DFT results

When Ba2CuO2F (R-3m) (+2% biaxial strain in the (0001) plane, other dimensions held) is calculated with r2SCAN+D3(BJ)-ATM, the calculated minimum direct band gap is 2.478 eV.

We ran HISS on monoclinic AlInS2 (C2/c) (lattice fixed to that of InAlSe2) and found that its calculated minimum direct band gap is 1.825 eV.

We ran LDA on monoclinic Ag2GeS3 (Cc) ((010) in-plane biaxial strain of -0.5%) and found that its calculated minimum direct band gap is 0.388 eV. As measured, unstrained Ag2GeS3 (Cmc21) has a smallest direct gap of 2.13 eV (powder, UV-vis diffuse reflectance).

We ran M08-SO on rhombohedral BaSeSrTe (R3m) and found that its calculated minimum direct band gap is 4.508 eV.

When orthorhombic Ge2N2O (Cmc21) ((001) in-plane biaxial strain of +0.8%) is calculated with PBEsol, the calculated minimum direct band gap is 2.780 eV.

When trigonal BiBr6CsZn (P312) (lattice fixed to that of CsCdBiBr6) is calculated with HISS, the calculated minimum direct band gap is 4.650 eV.

When rhombohedral silver hexafluoroantimonate (R-3) (under 3 GPa) is calculated with r2SCAN, the calculated minimum direct band gap is 2.221 eV.

When monoclinic Al4N3P (Cm) is calculated with M06, the calculated minimum direct band gap is 2.241 eV.

We ran LDA on trigonal GeSi (P-3m1) (remark: doubtful: the gap is so narrow that the bands may be crossed or inverted) and found that its calculated minimum direct band gap is 0.079 eV.

We ran GW (G0W0@r2SCAN) on Rb4Li2BiSb (Amm2) and found that its calculated minimum direct band gap is 1.549 eV.

We ran HSE06 on LaGaSe2 (R-3m) and found that its calculated minimum direct band gap is 2.284 eV.

When monoclinic lithium fluorosulfonate (C2/m) ((001) in-plane biaxial strain of +0.75%) is calculated with DD-RSH-CAM, the calculated minimum direct band gap is 12.05 eV.